Q: What does AM05 give for a (101) slab of TaP₄ (P4/mmm, no. 123) (5.4 Å thick film)?
A: The surface energy is 0.82 J/m².

Task: estimate the DFT-PBE result for a (100) slab of MoGeSi (Cmmm, no. 65) (7.0 Å thick film).
Answer: density of states within about 0.2 eV of the Fermi level 0.743 states/eV per atom

Task: estimate the rigid-ion Morse (force field) result for the (110) surface of MgZn4O5 (I4/mmm) (4.3 Å film).
Answer: surface energy 1.01 J/m²

In the lab, Si0.5Ge0.5 (alloy, amorphous) shows an optical gap of 1.43 eV (film, hydrogenated a-Si,Ge:H, about 50 at.% Ge, magnetron sputtered, Tauc plot).
Q: What does DFT-PBEsol give for a (110) slab of zincblende Si₀.₅Ge₀.₅ (7.8-Å-thick slab passivated with hydrogen)?
A: The calculated band gap is 1.14 eV.

Task: estimate the DFT-PBE result for the (11-20) surface of PbSb2O6-type SrSb2O6 (P-31m) (5.4 Å film).
Answer: mean distance to the nearest neighbour 1.988 Å, distance between the film's outermost nuclei 4.489 Å and shortest distance between two atoms 1.859 Å

Q: What does RPBE give for a (110) slab of Pd₂ZnMn (Pmmm, no. 47) (4.5 Å thick film)?
A: The work function is 4.17 eV.

Task: estimate the WC result for a (110) slab of ordered Hf₀.₅Ti₀.₅C (P4/mmm, no. 123) (11.2 Å thick film) (remark: doubtful: it includes the strain energy of another functional's geometry).
Answer: surface energy 1.81 J/m²

Measurements on ZrO2 (Fm-3m) find a volume of 11.34 Å³/atom (diffraction).
Q: What does DFT-PBEsol give for cubic ZrO2 (Fm-3m)?
A: The volume is 10.8 Å³ per atom.

Task: estimate the PW91 result for a (010) surface slab of Ga₈ZnPt (about 12 Å thick, orientation given in the ordered crystal's axes, with germanium in place of the outermost gallium).
Answer: work function 4.68 eV

In experiments on bulk TiO2 (anatase, I41/amd), the smallest direct gap is 3.5 eV.
Q: What does DFT-HSE06 give for the (010) surface of TiO2-II (Pbcn) (11.0 Å film)?
A: The calculated smallest direct gap is 4.121 eV.

Q: What does PBE+D3(BJ) give for Ba₄H₃FCl₄ (I-42m, no. 121) (remark: doubtful: it includes the strain energy of another functional's geometry)?
A: The energy of mixing from BaFCl and BaHCl in the P4/nmm structure is 0.111 meV/atom.

Task: estimate the HSE06@PBE result for a sheet of In2SeS (P3m1) (2 layers) (remark: doubtful).
Answer: ionization energy 6.45 eV

Task: estimate the DFT-PBEsol result for a (110) slab of NiPd₂Co (Pmm2, no. 25) (6.4 Å thick film).
Answer: work function 5.17 eV

Q: What does SevenNet-0 (machine-learned potential) give for In3NPAs (P3m1)?
A: The formation energy is 0.03 eV per atom.

Task: estimate the DFT-PBEsol result for the Al_Ga defect (site 1 of 2) in BiGa₂Se₄ (P4/nnc, no. 126) (1 of 8 replaced).
Answer: substitution energy -0.67 eV

Task: estimate the PW91 result for a (100) slab of NbTa₂C₃ (C2/m, no. 12) (13.3 Å thick film).
Answer: work function 3.40 eV